DFT results

Formula & Symmetry & System & Theory & Remark & Result & experimental value \\
\hline
Ga$_2$TeSe & P3m1 & - & r²SCAN+rVV10 & - & calculated E$_g$^dir 0.623 eV & GaTe0.5Se0.5 (alloy, monoclinic, C2/m): band gap = 1.8 eV (nanostructure, photoluminescence) \\
α-zinc dichloride & - & - & PBE+D3 & doubtful: it includes the strain energy of another functional's geometry & enthalpy of formation -1.21 eV/atom & formation enthalpy = -415.3 kJ/mol (α, 298 K) \\
Zn2TeSe & P-4m2 & - & r²SCAN & - & volume per atom 25.6 Å³/atom & - \\
α-cristobalite GeO2 & P41212 & - & GGA-PBEsol & - & lattice parameter along the a axis 4.981 Å; lattice constant c 7.185 Å; volumetric mass density 3.899 g/cm^3; nearest-neighbor distance averaged over all atoms 1.753 Å; shortest interatomic distance d$_{min}$ 1.753 Å & a = 4.99, c = 7.06 Å (α-cristobalite type); GeO2 (phase not stated): density = 4.25 g/cm³ \\
anatase titania(110) surface & I4$_1$/amd & 6.7 Å thick film & r²SCAN & - & E$_{vac}$ − E$_{CBM}$ 4.29 eV & TiO2 (anatase, I41/amd): electron affinity = 3.9 eV \\
LaGd$_3$Pt$_4$Bi$_4$ & P$\bar{4}$3m & - & GGA-PBE & - & net magnetization 1.75 μB per atom & - \\
RuHf2NbO8 & Cmm2 & In substituting for Hf (site 2 of 2), 1 in 4 & GGA-PBE & - & lattice parameter along the a axis 6.798 Å; unit-cell parameter b 6.813 Å; lattice constant c 6.308 Å; avg. dopant–NN distance (6 neighbors) 2.188 Å; relative variation of the volume per atom 0.519 % & - \\
MgCdZn2O4 & Amm2 & (010) surface, 11.8 Å film & PET-OMAD-S (machine-learned potential) & - & surface energy 2.43 J/m² & - \\
PdNiGe(100) surface & P4/nmm & 9.1 Å thick film & RPBE & - & E$_{vac}$ − E$_F$ 4.29 eV & - \\
In$_4$N$_3$BrCl$_2$ & Cm & - & GGA-PBEsol & - & volumetric mass density 5.077 g/cm^3; nearest-neighbor distance averaged over all atoms 2.224 Å; lattice parameter along the a axis 14.47 Å; unit-cell parameter b 3.791 Å; lattice constant c 8.025 Å; lattice angle β of the conventional cell 104.4 degrees & - \\
graphite (carbon) & P6$_3$/mmc & neutral point defect H$_{i}$, 48-atom supercell, elemental reference states & rVV10 & - & formation energy 1.52 eV & - \\
Cd2GeSiO6 & R3 & - & SevenNet-0 (machine-learned potential) & - & enthalpy of formation -1.73 eV/atom & - \\